DFT results

orthorhombic CrP (chromium monophosphide) (Pnma, orthorhombic)
functional: DFT (r2SCAN)
net spin moment: 0.0 μB/atom

alpha-BiBO
functional: DFT (r2SCAN)
net spin moment: 0.0 μB/atom

tetragonal LiScO2 (lithium scandate) (I41/amd, tetragonal)
functional: AFQMC on cohesion (against r2SCAN)
AFQMC correction to the cohesive energy: -0.04 eV per atom

orthorhombic MnCl2 (manganese dichloride) (Pnnm, orthorhombic)
functional: r2SCAN+rVV10
formation energy from the elements: -1.7 eV per atom
lab value: MnCl2 (R-3m): formation enthalpy = -1.67 eV/atom (298 K)

MAB phase Mn2AlB2 (Cmmm), (010) surface
functional: DFT (r2SCAN)
workfunction: 4.0 eV

monoclinic Nb4Ge3 (P2/m, monoclinic)
functional: DFT (r2SCAN)
formation energy from the elements: -0.5 eV per atom

orthorhombic LaFeO3 (lanthanum orthoferrite) (Cmcm, orthorhombic)
functional: DFT (r2SCAN)
B_0: 108 GPa
lab value: LaFeO3 (Pnma): bulk modulus = 170 GPa (powder, 290 K, high-pressure neutron diffraction to 5.5 GPa)

monoclinic Cu2Ge2Te3 (Cm, monoclinic)
functional: r2SCAN+rVV10
net spin moment: 0.0 μB/atom